DFT results

chalcopyrite BeSiN2 (I-42d), +2.4% uniaxial strain along [001]
functional: PBE
cell length a: 4.046 Å
lattice constant c: 8.363 Å
density: 3.158 g cm⁻³
average nearest-neighbour interatomic distance: 1.766 Å
minimum first-shell distance around Be: 1.783 Å
maximum distance from Be to its first-shell neighbors: 1.783 Å
experiment: unstrained BeSiN2 (wurtzite, P63mc): density = 3.24 g/cm³ (calculated from lattice parameters, X-ray)

AlAsInSb (#25), +1% (001) biaxial strain
functional: PBE
cell length a: 4.388 Å
b-axis lattice constant: 4.431 Å
lattice constant c: 6.121 Å
density: 4.722 g cm⁻³
average nearest-neighbour interatomic distance: 2.623 Å
minimum first-shell distance around Al: 2.556 Å

NbO$_{6}$SbSn$_{2}$ (#38)
functional: rev-vdW-DF2
cell length a: 6.383 Å
b-axis lattice constant: 3.822 Å
lattice constant c: 13.60 Å
density: 5.486 g cm⁻³
average nearest-neighbour interatomic distance: 2.036 Å

BiN$_{4}$NbZn$_{2}$ (#6)
functional: PBEsol
cell length a: 5.330 Å
b-axis lattice constant: 3.181 Å
lattice constant c: 6.188 Å
density: 7.736 g cm⁻³
average nearest-neighbour interatomic distance: 2.003 Å
lattice parameter β (conventional cell): 91.21 deg

HfSiS (P4/nmm)
functional: PBEsol
cell length a: 3.503 Å
lattice constant c: 7.911 Å
density: 8.165 g cm⁻³
average nearest-neighbour interatomic distance: 2.578 Å
minimum first-shell distance around Hf: 2.628 Å
maximum distance from Hf to its first-shell neighbors: 2.764 Å
experiment: a = 3.52, c = 8 Å (tetragonal PbFCl type)

MnO$_{6}$Sb$_{2}$ (#150)
functional: PBE+U
cell length a: 8.948 Å
lattice constant c: 4.805 Å
experiment: a = 8.801, c = 4.724 Å (chiral trigonal, 300 K, powder diffraction)

LuNi2B2C (I4/mmm)
functional: PBE
cell length a: 3.477 Å
lattice constant c: 10.54 Å
density: 8.498 g cm⁻³
average nearest-neighbour interatomic distance: 1.849 Å
minimum first-shell distance around C: 1.493 Å
maximum distance from C to its first-shell neighbors: 1.493 Å
experiment: a = 3.464, c = 10.631 Å (diffraction)

Li2Co3SbO8 (R-3m)
functional: PBE+U
cell length a: 5.776 Å
lattice constant c: 14.54 Å

CaMn$_{2}$Sb$_{2}$ (#164), under an applied pressure of 6 GPa
functional: PBE
cell length a: 4.282 Å
lattice constant c: 7.216 Å
density: 5.702 g cm⁻³
average nearest-neighbour interatomic distance: 2.679 Å
experiment: CaMn2Sb2 (P-3m1) at ambient pressure: a = 4.52, c = 7.456 Å (single crystal, 120 K, single-crystal XRD)

C$_{3}$Ge$_{3}$Si$_{2}$ (#6), +0.8% (100) biaxial strain
functional: PBEsol
cell length a: 4.797 Å
b-axis lattice constant: 3.376 Å
lattice constant c: 6.847 Å
density: 4.643 g cm⁻³
average nearest-neighbour interatomic distance: 1.860 Å
minimum first-shell distance around C: 1.550 Å

Ge$_{2}$O$_{8}$SiSn (#47), -1.5% (001) biaxial strain
functional: PBE
cell length a: 2.899 Å
b-axis lattice constant: 6.272 Å
lattice constant c: 6.454 Å
density: 5.943 g cm⁻³
average nearest-neighbour interatomic distance: 1.868 Å
minimum first-shell distance around O: 1.812 Å

HfZr3O8 (I-42m), -3.6% biaxial strain in the (001) plane
functional: PBE
cell length a: 4.925 Å
lattice constant c: 10.76 Å
density: 7.385 g cm⁻³
average nearest-neighbour interatomic distance: 2.032 Å
minimum first-shell distance around Hf: 2.023 Å
maximum distance from Hf to its first-shell neighbors: 2.023 Å